DFT results

formula & symmetry & theory & remark & result & expt. \\
\hline
SnClF & #62 & HSE & - & calculated E_g (direct) 4.28 eV; calculated band gap including spin-orbit coupling 4.20 eV & - \\
rutile ZnF₂ & #136 & HSE & - & calculated E_g (direct) 6.19 eV & band gap 7.0 eV \\
Zn₄Al₄Mo₃O₁₆ & #186 & r2SCANh & - & calculated E_g (direct) 2.60 eV; volumetric mass density 5.57 g cm⁻³ & - \\
palladinite (PdO) & - & HSE & - & calculated E_g (direct) 0.97 eV; volumetric mass density 8.22 g cm⁻³; formation energy with respect to competing phases -211 meV atom⁻¹ & band gap 1.0 eV, density 8.3 g/cm³ (tetragonal, 298 K) \\
Cs₃AuCN₂ & #47 & HSE & - & calculated E_g (direct) 2.63 eV & - \\
RbNbB2O6 & Pmn21 & HSE & - & calculated E_g (direct) 5.09 eV & - \\
KAsP₂O₈ & #12 & r²SCAN & - & calculated E_g (direct) 3.60 eV & - \\
KAu₃S₂ & #164 & HSE & - & calculated E_g (direct) 3.08 eV; volumetric mass density 6.50 g cm⁻³; formation energy with respect to competing phases -6 meV atom⁻¹ & - \\
AgBiI4 & P2/m & HSE & - & calculated E_g (direct) 1.90 eV & AgBiI4 (alloy, Fd-3m): smallest direct gap 1.8 eV (film, UV-vis absorption) \\
Sm₃SbO₇ & #38 & HSE & 4f levels left out & calculated E_g (direct) 4.99 eV & - \\
NbBr₂Cl₃ & #12 & HSE & - & calculated E_g (direct) 2.70 eV & - \\
Sc2Mo3O12 & Ia-3d & r²SCAN & - & calculated E_g (direct) 4.01 eV & - \\
beta-Ge3N4 & P63/m & HSE & - & calculated E_g (direct) 3.70 eV & - \\
PbPtF8 & P-1 & HSE & - & calculated E_g (direct) 3.58 eV & - \\
NaMgAs & #62 & HSE & - & calculated E_g (direct) 1.77 eV; volumetric mass density 3.12 g cm⁻³ & - \\
ZnAu2O4 & C2/c & HSE & - & calculated E_g (direct) 2.84 eV & - \\
Na₂TlAs₅S₉ & #1 & r2SCAN+rVV10 & - & calculated E_g (direct) 1.59 eV & - \\
BAsF₆ & #148 & HSE & - & calculated E_g (direct) 6.44 eV & - \\
LiIO₂F₂ & #74 & HSE & - & calculated E_g (direct) 5.50 eV & - \\
K₅(NO₂)(OH)₄ & #1 & HSE06+D3 & - & calculated E_g (direct) 2.75 eV; volumetric mass density 2.19 g cm⁻³; formation energy with respect to competing phases 39 meV atom⁻¹ & - \\
K₂CuCl₃ & #62 & HSE & - & calculated E_g (direct) 4.07 eV & - \\
Mg₄H₇F & #8 & HSE & - & calculated E_g (direct) 5.73 eV & - \\
Na₂TiBr₆ & #162 & r²SCAN & - & calculated E_g (direct) 1.73 eV & - \\
BiBrCl2 & C2/m & r2SCAN+D4 & - & calculated E_g (direct) 2.81 eV & - \\
KSnBiAs₂ & #160 & HSE & - & calculated E_g (direct) 0.87 eV & - \\
β-SnF₂ & #19 & HSE & - & calculated E_g (direct) 4.91 eV & - \\
NaCaYSe₃ & #44 & HSE & - & calculated E_g (direct) 2.91 eV & - \\
cubic perovskite LaCuO₃ & - & r2SCAN+rVV10 & - & calculated E_g (direct) 0.99 eV & - \\
PdIBr & Pmn21 & HSE06+D3 & - & calculated E_g (direct) 2.09 eV; volumetric mass density 5.86 g cm⁻³; formation energy with respect to competing phases 30 meV atom⁻¹ & - \\
NaAlF₄ & #5 & GGA-PBEsol & - & calculated E_g (direct) 6.59 eV & - \\
LaCuOS & #129 & HSE & - & calculated E_g (direct) 2.89 eV & band gap 3.1 eV \\
beta-KBH₄ & - & HSE & - & calculated E_g (direct) 7.38 eV & - \\